trigonal VTiCrN3 (P3m1) by PBEsol (remark: doubtful: this method may have relaxed the cell to another structure than the given one) -> volume 9 Å³ per atom
cubic barium stannate (Pm-3m), uniaxial [001] strain of +0.5% by r²SCAN -> volume 14 Å³ per atom [measured: unstrained BaSnO3 (Pm-3m): volume 13.87 Å³/atom (diffraction)]
Mg2Zn2S2SeTe (P1), -3% biaxial strain in the (001) plane by PET-OMat-S (machine-learned potential) -> volume 24 Å³ per atom
monoclinic Ga2ScYO6 (P2_1/c), biaxial ε∥ = -3%, (001) plane by SevenNet-0 (machine-learned potential) -> volume 12 Å³ per atom
hexagonal Mg2PTe2 (P6_3/mmc) by PBE+D3(BJ) -> volume 23 Å³ per atom
trigonal Sn3Ge4Si5 (P3m1), biaxial ε∥ = -1%, (0001) plane by GFN1-xTB (tight binding) -> volume 25 Å³ per atom
monoclinic ordered Ga1.5Al0.5O3 (Cm), uniaxial [001] strain of -1.5% by CHGNet 0.3.0 (machine-learned potential) -> volume 11 Å³ per atom
rhombohedral Ge3N2 (R3m) by PBE -> volume 14 Å³ per atom
trigonal ordered Cd0.5Zn0.5Te (P3m1), biaxial ε∥ = +1%, (0001) plane by PET-MAD-S 1.6 (machine-learned potential) -> volume 32 Å³ per atom
orthorhombic ordered LiAgSnSb1.5As0.5 (Fmm2) by PBE -> volume 27 Å³ per atom
tetragonal MoReO6 (P4/mmm), biaxial ε∥ = -2%, (001) plane by r²SCAN -> volume 13 Å³ per atom
tetragonal RuSmSi (P4/nmm), biaxial ε∥ = +1.6%, (001) plane by MACE-MPA-0 (machine-learned potential) -> volume 20 Å³ per atom [measured: unstrained RuSmSi (P4/nmm): volume 19.50 Å³/atom (diffraction)]
rock salt indium phosphide by PBEsol -> volume 20 Å³ per atom [measured: InP (F-43m): volume 25.27 Å³/atom (diffraction)]
cubic MgTe (magnesium telluride) (F-43m) by MACE-MPA-0 (machine-learned potential) -> volume 34 Å³ per atom [measured: MgTe (P63mc): volume 33.00 Å³/atom (diffraction)]
hexagonal AuSrAs (P6_3/mmc), biaxial ε∥ = +3%, (10-10) plane by PBE -> volume 27 Å³ per atom
rhombohedral WLa2S6 (R-3), P = 3 GPa by PBE -> volume 21 Å³ per atom